β-gallium selenide, indium incorporated on the gallium sublattice, 1 in 16; PBE+D3(BJ); a-axis length 3.786 angstrom; c-axis length 16.10 angstrom; mean distance between the dopant and its 4 nearest neighbours 2.611 angstrom; per-atom volume change ΔV/V0 1.214 %
Ge3Si (P3m1, #156); DFT (PBEsol); a-axis length 7.935 angstrom; c-axis length 13.00 angstrom
silica (Fddd, #70); r2SCAN meta-GGA; a-axis length 4.719 angstrom; length of lattice vector b 9.432 angstrom; c-axis length 14.74 angstrom
dicopper tin trisulfide (Cc, #9); r2SCAN meta-GGA; a-axis length 6.641 angstrom; length of lattice vector b 11.50 angstrom; c-axis length 6.663 angstrom; D_calc 4.740 g/cm3; nearest-neighbor distance averaged over all atoms 2.313 angstrom; angle between the a and c axes of the conventional cell 109.7 °; vs experimental value: a = 6.65, b = 11.53, c = 6.66 Å (powder, on the paper's own axes), density = 4.708 g/cm³ (monoclinic, single crystal, X-ray density)
Al2LiRh (I4/mmm, #139), under +2% of biaxial strain in the (001) plane; DFT (PBEsol); a-axis length 4.315 angstrom; c-axis length 5.841 angstrom
Sn3GeSi2N8 (Pm); DFT (PBEsol); a-axis length 7.983 angstrom; length of lattice vector b 3.192 angstrom; c-axis length 8.048 angstrom
Ge3N8Si3 (Imm2, #44); DFT (PBEsol); a-axis length 5.636 angstrom; length of lattice vector b 5.660 angstrom; c-axis length 7.993 angstrom; D_calc 5.394 g/cm3; nearest-neighbor distance averaged over all atoms 1.856 angstrom; mean separation ⟨d⟩ between germanium and its 4 closest neighbors 1.929 angstrom
thorium titanate (C2/c, #15), manganese incorporated on the titanium sublattice, 1 in 8; r2SCAN meta-GGA; a-axis length 10.84 angstrom; length of lattice vector b 8.566 angstrom; c-axis length 5.178 angstrom; mean distance between the dopant and its 6 nearest neighbours 1.899 angstrom; per-atom volume change ΔV/V0 -0.629 %
C3ScZr2 (I4/mmm, #139); DFT-LDA; a-axis length 3.264 angstrom; c-axis length 13.84 angstrom; D_calc 5.935 g/cm3; nearest-neighbor distance averaged over all atoms 2.299 angstrom; shortest nearest-neighbor distance 2.290 angstrom
wurtzite zinc telluride, indium incorporated on the zinc sublattice, 1 in 18; DFT (PBEsol); a-axis length 4.324 angstrom; c-axis length 7.074 angstrom; mean distance between the dopant and its 4 nearest neighbours 2.866 angstrom; per-atom volume change ΔV/V0 2.343 %
Al2O6ScY (R3, #146), germanium incorporated on the scandium sublattice, 1 in 4; DFT-LDA; a-axis length 5.139 angstrom; c-axis length 13.42 angstrom; mean distance between the dopant and its 6 nearest neighbours 2.093 angstrom; per-atom volume change ΔV/V0 -0.009 %
Cs4PdPtC4 (P-3m1); DFT (PBE); a-axis length 5.755 angstrom; c-axis length 10.55 angstrom
CuGeLa3Se7 (P63, #173), antimony incorporated on the selenium sublattice (site 1 of 3), 1 in 14; DFT (PBEsol); a-axis length 10.71 angstrom; c-axis length 6.131 angstrom; average nearest-neighbor distance at the doped site 2.503 angstrom; per-atom volume change ΔV/V0 2.240 %
Al2Ga5Sb7 (Imm2, #44), indium incorporated on the gallium sublattice (site 1 of 3), 1 in 10; r2SCAN meta-GGA; a-axis length 4.372 angstrom; length of lattice vector b 30.57 angstrom; c-axis length 6.164 angstrom; mean distance between the dopant and its 4 nearest neighbours 2.802 angstrom; per-atom volume change ΔV/V0 1.418 %
Ni2MnGa, (100) film, about 8 Å thick ({110} on the underlying tetragonal axes); DFT (PBEsol); a-axis length 3.731 angstrom; length of lattice vector b 6.663 angstrom; nearest-neighbor distance averaged over all atoms 2.441 angstrom; z_max − z_min of the atomic positions 5.781 angstrom
HfN5TiZr3 (R3m, #160), carbon incorporated on the nitrogen sublattice (site 1 of 5), 6.67% C; r2SCAN meta-GGA; a-axis length 3.198 angstrom; c-axis length 39.09 angstrom; mean distance between the dopant and its 6 nearest neighbours 2.262 angstrom; per-atom volume change ΔV/V0 0.538 %
BNbO4 (I41/amd); DFT (PBE); a-axis length 6.283 angstrom; c-axis length 5.510 angstrom; D_calc 5.121 g/cm3; nearest-neighbor distance averaged over all atoms 1.576 angstrom; mean separation ⟨d⟩ between niobium and its 8 closest neighbors 2.086 angstrom; vs experimental value: a = 6.214, c = 5.476 Å (zircon type), density = 5.27 g/cm³ (zircon type, X-ray density)
C2Ge3S2 (P3, #143); r2SCAN meta-GGA; a-axis length 9.757 angstrom; c-axis length 3.311 angstrom
monteponite (cadmium oxide), fluorine incorporated on the oxygen sublattice, 1 in 16; DFT (PBE); a-axis length 4.804 angstrom; mean distance between the dopant and its 6 nearest neighbours 2.487 angstrom; per-atom volume change ΔV/V0 1.324 %
C3NbTaTi (P-3m1, #164), scandium incorporated on the tantalum sublattice (site 2 of 2), 16.7% Sc; DFT (PBEsol); a-axis length 3.118 angstrom; c-axis length 15.22 angstrom; mean distance between the dopant and its 6 nearest neighbours 2.236 angstrom; per-atom volume change ΔV/V0 0.275 %
WMoTe4 (P21/m), Sb substituting for Te (site 1 of 4), 6.25% Sb; PBE+D3(BJ); a-axis length 6.302 angstrom; length of lattice vector b 3.471 angstrom; c-axis length 13.21 angstrom; mean distance between the dopant and its 3 nearest neighbours 2.752 angstrom; per-atom volume change ΔV/V0 -1.161 %
CN3Ta2W2 (Cmm2, #35), niobium incorporated on the tungsten sublattice, 1 in 8; DFT-LDA; a-axis length 5.649 angstrom; length of lattice vector b 5.803 angstrom; c-axis length 5.013 angstrom; mean distance between the dopant and its 6 nearest neighbours 2.202 angstrom; per-atom volume change ΔV/V0 0.376 %
Si2CGe (R3m), N substituting for C (site 2 of 2), 1 in 8; DFT (PBEsol); a-axis length 3.436 angstrom; c-axis length 35.42 angstrom; mean distance between the dopant and its 4 nearest neighbours 2.045 angstrom; per-atom volume change ΔV/V0 0.759 %
CoCu2Pt3 (P3m1, #156), iridium incorporated on the platinum sublattice (next to 3 Co and 9 Pt), 16.7% Ir; DFT (PBEsol); a-axis length 2.680 angstrom; c-axis length 12.76 angstrom; mean distance between the dopant and its 12 nearest neighbours 2.668 angstrom; per-atom volume change ΔV/V0 -0.725 %